Calculated properties

We ran PBE0@PBE on hexagonal YAlO₃ and found that its calculated smallest direct gap is 6.478 eV.
We ran PBEsol on Ru₂GeSi [P2₁] and found that its calculated smallest direct gap is 0.281 eV. Experimentally, RuSi0.5Ge0.5 (alloy, P213) has a band gap of 0.2 eV (electrical transport).
When BN [P-6m2] (+1% uniaxial strain along [11-20], other dimensions held) is calculated with r2SCAN, the calculated smallest direct gap is 5.083 eV. Experimentally, BN (hexagonal (layered), P63/mmc) has a smallest direct gap of 6.42 eV (film, 300 K, photocurrent excitation spectroscopy).
When GaAl₃O₆ (gallium aluminum oxide) [R3] (uniaxial [0001] strain of -3%) is calculated with GW (G₀W₀@PBE), the calculated smallest direct gap is 6.938 eV. Experiment gives GaAl3O6 (alloy, R-3c) a band gap of 7.88 eV (film, XPS energy-loss onset).